Within r²SCAN, Ge1 Si3 Ta1 Ti3 [Pm] (remark: doubtful: it includes the strain energy of another functional's geometry) is found to have an enthalpy of formation of -0.66 eV per atom. Within SevenNet-l3i5 (machine-learned potential), Ga2 In1 Lu1 O6 [P3̄m1] is found to have an enthalpy of formation of -2.25 eV per atom. C3 Ge1 Si2 [P6₃mc] was studied in DFT-LDA (remark: doubtful: it includes the strain energy of another functional's geometry), where its enthalpy of formation equals -0.04 eV per atom. C1 Ge1 Si3 [R3m] was studied in MACE-MPA-0 (machine-learned potential), where its enthalpy of formation equals 0.32 eV per atom. Within vdW-DF2, Al1 Cu1 Ru1 [F4̄3m] is found to have an enthalpy of formation of 0.10 eV per atom. As measured, RuO2 (P42/mnm) has a formation enthalpy of -313.5 kJ/mol, or -1.083 eV/atom (298.15 K, solid-electrolyte emf with measured heat capacities). ruthenium dioxide [P4₂/mnm] was studied in GGA-PBEsol, where its enthalpy of formation equals -1.12 eV per atom. Ag1 Ni1 Pd1 Zn1 [Cm] was studied in SevenNet-l3i5 (machine-learned potential), where its enthalpy of formation equals -0.08 eV per atom. Cl3 Sn1 [P3̄1m] was studied in DFT-LDA, where its enthalpy of formation equals -1.08 eV per atom. Within LAK, Se3 Te1 [Fmmm] (remark: doubtful: it includes the strain energy of another functional's geometry) is found to have an enthalpy of formation of 0.35 eV per atom. Bi2RuFeO6 [R3] was studied in GGA-PBEsol, where its enthalpy of formation equals -1.15 eV per atom. Within rev-vdW-DF2, Sn2PbSi [R3m] is found to have an enthalpy of formation of 0.27 eV per atom. Experiment gives WO3 (P21/c) a formation enthalpy of -195.7 kcal/mol (298 K). Within GGA-PBE, WO3 [P4/nmm] is found to have an enthalpy of formation of -2.17 eV per atom. Within GGA-PBEsol, ordered ZrGe₀.₅Si₀.₅O₄ [Pmmm] is found to have an enthalpy of formation of -2.69 eV per atom. Br1 Cs2 F1 [P4/mbm] was studied in vdW-DF-C09, where its enthalpy of formation equals -2.58 eV per atom. Within GGA-PBE, Mg1 Pt2 [Fd3̄m] is found to have an enthalpy of formation of -0.55 eV per atom. Within PET-OMat-S (machine-learned potential), Hg2Zn2SeSTe2 [P3m1] is found to have an enthalpy of formation of -0.35 eV per atom. Within TPSS, ordered Si₁.₅Ge₀.₅C [P3m1] (remark: doubtful: it includes the strain energy of another functional's geometry) is found to have an enthalpy of formation of 0.14 eV per atom. ordered Sn₀.₅Si₀.₅C [P4̄m2] was studied in GGA-PBE, where its enthalpy of formation equals 0.35 eV per atom. Within GGA-PBEsol, YPb2PS6 [Fm-3m] is found to have an enthalpy of formation of -0.48 eV per atom. CuSnO3 [R-3] was studied in GGA-PBE (remark: not the ground state), where its enthalpy of formation equals -1.02 eV per atom. Within SCAN, Ag1 N4 Sc2 Sn1 [P6̄m2] (remark: doubtful: it includes the strain energy of another functional's geometry) is found to have an enthalpy of formation of -0.67 eV per atom. Ge11 Si1 [Cm] was studied in revTPSS (remark: doubtful: it includes the strain energy of another functional's geometry), where its enthalpy of formation equals 0.01 eV per atom. Within PET-MAD-S 1.6 (machine-learned potential), Al1 B1 Ga1 P3 [Imm2] is found to have an enthalpy of formation of -0.37 eV per atom. Within GGA-PBE, Fe2 Ir1 Os1 Ta4 [R3̄m] is found to have an enthalpy of formation of -0.26 eV per atom. ordered InAl₀.₅Ga₀.₅S₃ [Cm] was studied in MACE-MPA-0+D3(BJ) (machine-learned potential), where its enthalpy of formation equals -0.79 eV per atom. Al1 Ru2 Ti1 [P4/mmm] was studied in GGA-PBEsol, where its enthalpy of formation equals -0.72 eV per atom. ordered Hf₀.₂₅Zr₀.₂₅Ti₀.₅O₂ [Pmm2] was studied in GGA-PBEsol, where its enthalpy of formation equals -3.28 eV per atom. Cl6 Rb2 W1 Zr1 [P3̄m1] was studied in r²SCAN (remark: doubtful: it includes the strain energy of another functional's geometry), where its enthalpy of formation equals -1.55 eV per atom. S1 Ta1 Te1 [R3m] was studied in rVV10, where its enthalpy of formation equals -0.67 eV per atom. Within DFT-LDA, Al3 Ga2 N6 Y1 [P3m1] (remark: doubtful: it includes the strain energy of another functional's geometry) is found to have an enthalpy of formation of -1.27 eV per atom. SiCO4 [P2] was studied in GGA-PBEsol, where its enthalpy of formation equals -1.87 eV per atom. O6 Pb1 Sr2 Zr1 [Amm2] was studied in MACE-MPA-0 (machine-learned potential), where its enthalpy of formation equals -2.57 eV per atom.